Computed values

Q: What does MACE-MPA-0 (machine-learned potential) give for Li2CeYSe4 in C2/m?
A: The lowest zone-center optical phonon frequency (negative if imaginary) is 64.70 1/cm.

Q: What does DFT (PBE) give for ordered Hf₀.₅Zr₀.₅ in No. 65?
A: The lowest zone-center optical phonon frequency (negative if imaginary) is -64.00 1/cm.

Task: estimate the DFT (PBE) result for 4H-SiC in P63mc (started as P63mc) (remark: doubtful: it includes the strain energy of another functional's geometry).
Answer: ΔE_f -0.24 eV/atom
Experiment gives it a formation enthalpy of -66.6 kJ/mol (4H).

Q: What does DFT-LDA give for a sheet of Ge₂P₂Te?
A: The electron work function is 5.09 eV.

Q: What does DFT (PBE) give for RuSe₂ in No. 58?
A: The polycrystalline shear modulus in the Voigt-Reuss-Hill approximation is 82.31 GPa and the E_Hill is 203.5 GPa.

Task: estimate the DFT (PBE) result for VCoSi in Pnma (-1% biaxial strain in the (100) plane).
Answer: a 6.021 Å, b-axis lattice constant 3.527 Å, length of lattice vector c 6.771 Å, crystallographic density D_x 6.373 g/cm^3, average nearest-neighbor distance 2.326 Å and shortest Co–neighbor distance in the first coordination shell 2.234 Å
Experiment gives VCoSi (Pnma) a = 5.941 Å (powder, Guinier X-ray diffraction, on the paper's own axes).

Task: estimate the rev-vdW-DF2 result for GeSiCSn in No. 156.
Answer: ΔE_f 0.39 eV/atom

Q: What does DFT (PBEsol) give for HfNb₂TiO₈ in No. 35 (uniaxial strain ε = +1.5% along [001])?
A: The a is 6.694 Å, the b-axis lattice constant is 6.707 Å, the length of lattice vector c is 6.217 Å, the crystallographic density D_x is 6.426 g/cm^3, the average nearest-neighbor distance is 2.016 Å and the shortest Hf–neighbor distance in the first coordination shell is 2.068 Å.

Q: What does MACE-MPA-0 (machine-learned potential) give for CaZnO₂ in No. 187?
A: The lowest zone-center optical phonon frequency (negative if imaginary) is -139.9 1/cm.

Task: estimate the HSE06@PBE result for LiSrGaP₂ in No. 119.
Answer: theoretical direct band gap 1.571 eV

Task: estimate the PET-OMAD-S+D3(BJ) (machine-learned potential) result for InN in F-43m (-3% biaxial strain in the (001) plane).
Answer: atomic volume 14.9 Å³/atom
Measurements on unstrained InN (P63mc) find a volume of 15.39 Å³/atom (diffraction).

Q: What does DFT (PBE) give for SrAl₂ZrO₆ in No. 123 (with the lattice vectors of BaAl₂ZrO₆)?
A: The average nearest-neighbor distance is 2.024 Å and the mean bond length between the Sr site and its 12 nearest neighbours is 2.795 Å.

Task: estimate the WC result for Pb₂SiC in No. 8 (remark: doubtful: it includes the strain energy of another functional's geometry).
Answer: ΔE_f 0.70 eV/atom

Q: What does r2SCAN meta-GGA give for LaFe₂Ge₂ in No. 139 (remark: doubtful: a missing or small moment may come from starting with too little spin, or none)?
A: The ΔE_f is -0.28 eV/atom.

Task: estimate the MACE-MPA-0 (machine-learned potential) result for cubic PbHfO3 in Pm-3m (remark: without LO-TO splitting).
Answer: maximum zone-center phonon frequency (no LO-TO splitting) 529 1/cm

Q: What does DFT (PBEsol) give for TiGeO₄ in No. 14 (uniaxial ε_[100] = -4.5%, ε_⊥ = 0)?
A: The lowest zone-center optical phonon frequency (negative if imaginary) is 76.11 1/cm, the relative permittivity ε_r (electronic contribution, averaged over directions) is 6.071 and the long-wavelength index of refraction (isotropic average) is 2.464.

Q: What does PET-MAD-S 1.6 (machine-learned potential) give for AlVGe₂ in No. 160?
A: The lowest zone-center optical phonon frequency (negative if imaginary) is 58.55 1/cm.

Q: What does DFT (PBE) give for ScBiAl₂O₆ in No. 146 ((0001) biaxial strain, ε = +2%)?
A: The hole effective mass (harmonic mean over directions) is 1.706 m_0, the E_strained − E_unstrained is 10.33 meV/atom and the average in-plane stress (σ_xx + σ_yy)/2 (tensile > 0) is 7.824 GPa.

Task: estimate the DFT (PBE) result for SrGaNO₂ in No. 123.
Answer: theoretical energy gap 0.00 eV

Q: What does rigid-ion Morse (force field) give for Ba₂ZrTiO₆ in No. 225 (uniaxial strain ε = +1% along [001])?
A: The E_strained − E_unstrained is 0.757 meV/atom and the longitudinal stress in uniaxial tension (+) or compression (−) is 1.740 GPa.

Task: estimate the WC result for SnC in No. 186 (uniaxial strain ε = +3% along [1-100]).
Answer: electron effective mass m* 0.07 m_0

Q: What does PET-OMat-S (machine-learned potential) give for Li2Eu in Fd-3m?
A: The atomic volume is 28.4 Å³/atom.

Task: estimate the r2SCAN meta-GGA result for stannite Cu₂CdGeSe₄ in No. 121 ((001) biaxial strain, ε = -3.6%).
Answer: a 5.568 Å, length of lattice vector c 11.62 Å, crystallographic density D_x 5.790 g/cm^3, average nearest-neighbor distance 2.421 Å, shortest Ge–neighbor distance in the first coordination shell 2.397 Å and maximum distance from Ge to its first-shell neighbors 2.397 Å
In the lab, unstrained Cu2CdGeSe4 (stannite, I-42m) shows a density of 5.707 g/cm³ (300 K, X-ray). In the lab, unstrained Cu2CdGeSe4 (tetragonal stannite, I-42m) shows a = 5.748, c = 11.053 Å (diffraction).

Q: What does r2SCAN meta-GGA give for Zn₃TlPAs₂ in No. 187 ((0001) biaxial strain, ε = -1%)?
A: The strain perpendicular to the (0001) plane is 0.542 %.

Q: What does PBE+U give for GdAlO₃ perovskite?
A: The magnetic moment is 1.40 μB per atom.

Q: What does HSE06@PBE give for Sn₃N₄ in No. 220 (at a pressure of 15 GPa)?
A: The theoretical direct band gap is 2.037 eV.
Experiment gives Sn3N4 (γ, spinel, Fd-3m) at ambient pressure a band gap of 1.55 eV.

Task: estimate the DFT (PBEsol) result for TiSiO4 in Cmmm (-2.25% biaxial strain in the (010) plane).
Answer: lowest zone-center optical phonon frequency (negative if imaginary) 124.7 1/cm

Q: What does HSE06 hybrid DFT give for a sheet of Sn3C5 (remark: doubtful: the step to a band edge, which was taken from another method's bands, may not hold here)?
A: The theoretical energy gap is 0.00 eV.

Task: estimate the DFT (PBE) result for AgLiCu2Te2 in P-3m1.
Answer: ΔE_f -0.20 eV/atom

Q: What does DFT (PBEsol) give for TiMn₂ in No. 194?
A: The magnetic moment is 0.03 μB per atom.

Task: estimate the r2SCAN+D3(BJ) result for Ga₈Te₃Se₃S₂ in No. 6.
Answer: theoretical energy gap 0.89 eV

Task: estimate the SevenNet-l3i5 (machine-learned potential) result for Sn₃Al in No. 187 (remark: doubtful: it relaxed to a cell whose proportions differ from the given one's by over 8%).
Answer: ΔE_f 0.13 eV/atom